Relaxed structures from a DFT study of W on Ga's site in GaN (P63mc)

They can include metastable forms, forms that only their symmetry keeps from distorting, and reference structures, such as a clean host or a free molecule. Many lattices were held, and may come from another functional.

A supercell with the defect (35 Ga, 36 N and 1 W atoms, charge +1, net moment 2 μB), relaxed in r2SCAN:
72
Lattice="9.567 0 0 4.7835 8.2853 0 0 0 10.3854" pbc="T T T"
Ga 3.23 1.85 0.015
Ga 6.337 1.85 0.015
Ga 4.783 4.603 0.001
Ga 7.943 4.633 0.015
Ga 11.19 4.633 0.015
Ga 6.389 7.324 0.015
Ga 12.744 7.324 0.015
Ga 9.567 7.364 0.005
N 3.19 1.841 1.96
N 6.377 1.841 1.96
N 9.567 1.84 1.951
N 4.783 4.602 1.953
N 7.972 4.603 1.96
N 11.162 4.603 1.96
N 6.378 7.363 1.96
N 9.567 7.364 1.955
N 12.755 7.363 1.96
Ga 1.611 0.91 2.615
Ga 4.783 0.915 2.604
Ga 7.955 0.91 2.615
Ga 3.193 3.684 2.603
Ga 6.374 3.684 2.603
Ga 9.567 3.701 2.615
Ga 4.783 6.439 2.603
Ga 7.976 6.446 2.604
Ga 11.157 6.446 2.604
N 1.592 0.921 4.564
N 4.783 0.918 4.553
N 7.974 0.921 4.564
N 3.191 3.683 4.552
N 6.376 3.683 4.552
N 9.567 3.679 4.564
N 4.783 6.441 4.552
N 7.974 6.444 4.553
N 11.16 6.444 4.553
Ga 3.195 1.845 5.187
Ga 6.371 1.845 5.187
Ga 9.567 1.841 5.202
Ga 4.783 4.602 5.194
Ga 7.965 4.606 5.187
Ga 11.168 4.605 5.187
Ga 6.377 7.356 5.187
Ga 9.567 7.364 5.193
Ga 12.757 7.356 5.187
N 3.196 1.846 7.143
N 6.37 1.846 7.143
N 7.964 4.606 7.143
N 11.169 4.606 7.143
N 6.377 7.355 7.143
N 9.567 7.364 7.149
N 12.756 7.355 7.143
N 9.567 1.84 7.19
N 4.783 4.602 7.151
Ga 1.622 0.904 7.743
Ga 7.945 0.904 7.743
Ga 9.567 3.713 7.743
Ga 4.783 0.918 7.78
Ga 3.191 3.683 7.785
Ga 6.375 3.683 7.785
Ga 4.783 6.44 7.785
Ga 7.974 6.444 7.78
Ga 11.16 6.444 7.78
N 1.644 0.892 9.729
N 4.783 0.914 9.738
N 7.923 0.892 9.729
N 3.186 3.681 9.746
N 6.38 3.681 9.746
N 9.566 3.739 9.729
N 4.783 6.446 9.746
N 7.977 6.447 9.738
N 11.156 6.446 9.738
W 9.567 1.841 10.308

A supercell with the defect (95 Ga, 96 N and 1 W atoms, charge +1, net moment 2 μB), relaxed in r2SCAN:
192
Lattice="12.756 0 0 6.378 11.047 0 0 0 15.5782" pbc="T T T"
Ga 6.378 1.844 0.002
Ga 3.241 1.852 0.014
Ga 9.515 1.851 0.014
Ga 4.791 4.607 0.001
Ga 7.967 4.607 0.001
Ga 11.128 4.644 0.014
Ga 14.386 4.643 0.014
Ga 6.379 7.357 0.002
Ga 9.566 7.364 0.002
Ga 12.757 7.371 0.003
Ga 15.947 7.364 0.003
Ga 7.992 10.077 0.014
Ga 11.168 10.124 0.003
Ga 14.346 10.124 0.003
Ga 17.522 10.076 0.014
N 12.755 1.84 1.943
N 3.191 1.841 1.96
N 6.377 1.841 1.956
N 9.563 1.841 1.96
N 4.783 4.602 1.956
N 7.972 4.602 1.955
N 11.159 4.604 1.959
N 14.352 4.604 1.96
N 6.378 7.364 1.956
N 9.566 7.364 1.956
N 12.756 7.363 1.956
N 15.945 7.363 1.956
N 7.973 10.123 1.959
N 11.161 10.126 1.957
N 14.35 10.126 1.956
N 17.538 10.122 1.96
Ga 1.613 0.909 2.612
Ga 4.789 0.917 2.605
Ga 7.966 0.917 2.605
Ga 11.141 0.908 2.612
Ga 3.193 3.684 2.607
Ga 6.378 3.682 2.6
Ga 9.562 3.684 2.607
Ga 12.756 3.704 2.612
Ga 4.784 6.443 2.6
Ga 7.972 6.443 2.6
Ga 11.161 6.45 2.605
Ga 14.351 6.45 2.605
Ga 6.378 9.2 2.607
Ga 9.573 9.201 2.606
Ga 12.756 9.205 2.6
Ga 15.939 9.201 2.606
N 1.594 0.922 4.556
N 4.784 0.921 4.556
N 7.974 0.921 4.556
N 11.163 0.922 4.557
N 3.189 3.682 4.557
N 6.379 3.683 4.553
N 9.569 3.682 4.557
N 12.757 3.681 4.556
N 4.784 6.445 4.553
N 7.974 6.445 4.553
N 11.163 6.444 4.556
N 14.351 6.444 4.556
N 6.379 9.207 4.557
N 9.568 9.207 4.556
N 12.757 9.206 4.553
N 15.946 9.207 4.556
Ga 3.192 1.842 5.2
Ga 6.379 1.843 5.196
Ga 9.566 1.842 5.2
Ga 12.757 1.841 5.202
Ga 4.786 4.604 5.196
Ga 7.972 4.604 5.196
Ga 11.161 4.605 5.2
Ga 14.353 4.605 5.2
Ga 6.379 7.363 5.196
Ga 9.567 7.364 5.197
Ga 12.757 7.366 5.197
Ga 15.947 7.364 5.197
Ga 7.974 10.125 5.2
Ga 11.164 10.126 5.197
Ga 14.35 10.126 5.197
Ga 17.54 10.124 5.2
N 6.377 1.841 7.15
N 4.783 4.603 7.149
N 7.971 4.603 7.149
N 6.377 7.364 7.15
N 15.945 7.364 7.15
N 14.349 10.126 7.15
N 3.187 1.84 7.154
N 9.568 1.84 7.154
N 12.755 1.841 7.156
N 11.162 4.602 7.154
N 14.348 4.602 7.154
N 9.566 7.364 7.15
N 12.755 7.365 7.15
N 7.972 10.128 7.154
N 11.161 10.126 7.15
N 17.539 10.128 7.154
Ga 1.593 0.92 7.795
Ga 4.784 0.919 7.788
Ga 7.97 0.919 7.788
Ga 11.161 0.92 7.795
Ga 3.19 3.683 7.788
Ga 6.377 3.683 7.789
Ga 9.564 3.683 7.788
Ga 12.755 3.681 7.795
Ga 4.783 6.443 7.789
Ga 7.971 6.443 7.789
Ga 11.161 6.446 7.788
Ga 14.35 6.446 7.788
Ga 6.377 9.203 7.788
Ga 9.568 9.205 7.788
Ga 12.755 9.206 7.789
Ga 15.943 9.205 7.788
N 4.786 0.92 9.744
N 7.971 0.92 9.744
N 3.192 3.685 9.744
N 6.379 3.684 9.745
N 9.565 3.685 9.744
N 4.784 6.445 9.745
N 7.973 6.445 9.745
N 11.162 6.447 9.744
N 14.351 6.447 9.744
N 6.379 9.204 9.744
N 9.569 9.206 9.744
N 12.757 9.207 9.745
N 15.944 9.206 9.744
N 1.593 0.922 9.759
N 11.164 0.922 9.759
N 12.756 3.681 9.758
Ga 3.197 1.845 10.375
Ga 6.378 1.843 10.38
Ga 9.56 1.845 10.375
Ga 12.756 1.842 10.392
Ga 4.786 4.605 10.382
Ga 7.971 4.605 10.382
Ga 11.156 4.609 10.375
Ga 14.357 4.609 10.375
Ga 6.379 7.363 10.383
Ga 9.567 7.365 10.38
Ga 12.757 7.367 10.381
Ga 15.947 7.365 10.38
Ga 7.974 10.119 10.376
Ga 11.163 10.127 10.381
Ga 14.35 10.127 10.381
Ga 17.539 10.119 10.375
N 3.198 1.846 12.336
N 6.377 1.843 12.338
N 9.556 1.845 12.336
N 4.784 4.603 12.341
N 7.971 4.603 12.341
N 11.152 4.609 12.337
N 14.359 4.609 12.336
N 6.377 7.363 12.342
N 9.564 7.363 12.338
N 12.755 7.365 12.34
N 15.946 7.363 12.338
N 7.973 10.115 12.337
N 11.161 10.126 12.34
N 14.349 10.126 12.34
N 17.537 10.114 12.336
N 12.755 1.84 12.388
Ga 1.625 0.903 12.936
Ga 11.129 0.902 12.935
Ga 12.756 3.718 12.936
Ga 4.791 0.918 12.974
Ga 7.963 0.918 12.974
Ga 3.193 3.685 12.977
Ga 6.377 3.683 12.978
Ga 9.561 3.685 12.977
Ga 4.783 6.443 12.978
Ga 7.971 6.444 12.978
Ga 11.159 6.452 12.974
Ga 14.352 6.452 12.974
Ga 6.377 9.2 12.977
Ga 9.572 9.2 12.974
Ga 12.755 9.206 12.978
Ga 15.938 9.199 12.974
N 1.648 0.892 14.924
N 4.795 0.916 14.933
N 7.962 0.916 14.933
N 11.107 0.889 14.924
N 3.19 3.683 14.938
N 6.379 3.682 14.936
N 9.569 3.682 14.938
N 12.758 3.743 14.924
N 4.783 6.445 14.937
N 7.974 6.445 14.936
N 11.161 6.456 14.932
N 14.352 6.456 14.933
N 6.379 9.208 14.939
N 9.578 9.199 14.932
N 12.756 9.206 14.935
N 15.935 9.199 14.933
W 12.754 1.84 15.493

A supercell with the defect (35 Ga, 36 N and 1 W atoms, charge +1, net moment 2 μB), relaxed in HSE06 with r2SCAN's correction to the forces for the k-mesh:
72
Lattice="9.5511 0 0 4.7755 8.2715 0 0 0 10.3603" pbc="T T T"
Ga 3.227 1.85 0.017
Ga 6.329 1.85 0.016
Ga 4.778 4.597 0.002
Ga 7.932 4.628 0.016
Ga 11.174 4.628 0.016
Ga 6.382 7.314 0.016
Ga 12.725 7.314 0.016
Ga 9.553 7.355 0.005
N 9.548 1.835 1.943
N 3.182 1.836 1.958
N 6.364 1.836 1.958
N 4.773 4.593 1.95
N 7.956 4.594 1.958
N 11.141 4.593 1.958
N 6.365 7.349 1.958
N 12.732 7.349 1.958
N 9.548 7.35 1.952
Ga 1.605 0.908 2.607
Ga 4.773 0.912 2.599
Ga 7.941 0.908 2.607
Ga 3.185 3.677 2.597
Ga 6.361 3.677 2.597
Ga 9.549 3.693 2.607
Ga 4.773 6.427 2.597
Ga 7.961 6.434 2.599
Ga 11.136 6.434 2.599
N 4.778 0.919 4.544
N 3.188 3.68 4.543
N 6.368 3.68 4.543
N 4.778 6.433 4.543
N 7.964 6.437 4.544
N 11.144 6.437 4.544
N 1.592 0.923 4.554
N 7.964 0.923 4.554
N 9.554 3.676 4.554
Ga 3.192 1.845 5.174
Ga 6.363 1.845 5.174
Ga 9.554 1.84 5.188
Ga 4.778 4.598 5.183
Ga 7.954 4.601 5.174
Ga 11.152 4.6 5.174
Ga 6.369 7.347 5.174
Ga 12.738 7.347 5.174
Ga 9.553 7.355 5.182
N 3.189 1.84 7.128
N 6.358 1.84 7.128
N 4.773 4.593 7.137
N 7.949 4.597 7.128
N 11.148 4.597 7.128
N 6.364 7.341 7.128
N 9.548 7.35 7.135
N 12.732 7.341 7.128
N 9.549 1.836 7.176
Ga 1.618 0.9 7.722
Ga 7.928 0.9 7.723
Ga 9.548 3.707 7.723
Ga 4.773 0.915 7.762
Ga 3.184 3.676 7.767
Ga 6.363 3.676 7.767
Ga 4.773 6.429 7.767
Ga 7.958 6.432 7.762
Ga 11.139 6.432 7.762
N 1.644 0.893 9.707
N 4.778 0.916 9.717
N 7.913 0.893 9.707
N 3.184 3.677 9.725
N 6.373 3.677 9.725
N 9.553 3.735 9.707
N 4.778 6.439 9.725
N 7.966 6.438 9.718
N 11.141 6.438 9.717
W 9.554 1.84 10.274

A supercell with the defect (35 Ga, 36 N and 1 W atoms, charge +1, net moment 2 μB), relaxed in PBEsol with r2SCAN's correction to the forces for the k-mesh:
72
Lattice="9.5416 0 0 4.7708 8.2633 0 0 0 10.3637" pbc="T T T"
Ga 6.323 1.85 0.021
Ga 3.225 1.85 0.021
Ga 4.774 4.594 0.004
Ga 7.924 4.625 0.02
Ga 11.165 4.624 0.021
Ga 6.376 7.307 0.02
Ga 9.545 7.349 0.007
Ga 12.713 7.306 0.021
N 9.538 1.832 1.922
N 3.179 1.834 1.96
N 6.356 1.834 1.96
N 4.768 4.588 1.95
N 7.947 4.589 1.959
N 11.13 4.588 1.959
N 6.359 7.341 1.959
N 9.539 7.342 1.952
N 12.718 7.34 1.959
Ga 1.6 0.908 2.605
Ga 4.768 0.91 2.603
Ga 7.935 0.908 2.606
Ga 3.182 3.673 2.601
Ga 6.354 3.673 2.601
Ga 9.539 3.684 2.605
Ga 4.768 6.42 2.6
Ga 7.953 6.428 2.602
Ga 11.124 6.427 2.602
N 4.774 0.918 4.546
N 3.186 3.676 4.544
N 6.362 3.676 4.544
N 4.774 6.427 4.544
N 7.957 6.431 4.545
N 11.133 6.43 4.546
N 1.59 0.923 4.553
N 7.957 0.922 4.554
N 9.545 3.671 4.553
Ga 3.189 1.843 5.176
Ga 6.358 1.844 5.177
Ga 9.544 1.839 5.193
Ga 4.773 4.593 5.187
Ga 7.947 4.596 5.176
Ga 11.142 4.596 5.177
Ga 6.363 7.34 5.177
Ga 9.544 7.348 5.186
Ga 12.726 7.34 5.177
N 3.186 1.839 7.128
N 6.35 1.839 7.129
N 4.768 4.588 7.139
N 7.939 4.592 7.128
N 11.138 4.592 7.128
N 6.357 7.333 7.129
N 9.539 7.342 7.137
N 12.72 7.332 7.129
N 9.539 1.833 7.181
Ga 1.618 0.899 7.727
Ga 7.919 0.898 7.728
Ga 9.538 3.705 7.726
Ga 4.768 0.915 7.766
Ga 3.18 3.672 7.771
Ga 6.356 3.672 7.771
Ga 4.768 6.422 7.771
Ga 7.95 6.425 7.765
Ga 11.128 6.425 7.766
N 1.645 0.892 9.709
N 4.774 0.916 9.719
N 7.903 0.891 9.711
N 3.181 3.674 9.726
N 6.367 3.674 9.727
N 9.545 3.735 9.709
N 4.774 6.433 9.727
N 7.96 6.433 9.718
N 11.13 6.432 9.719
W 9.545 1.84 10.258
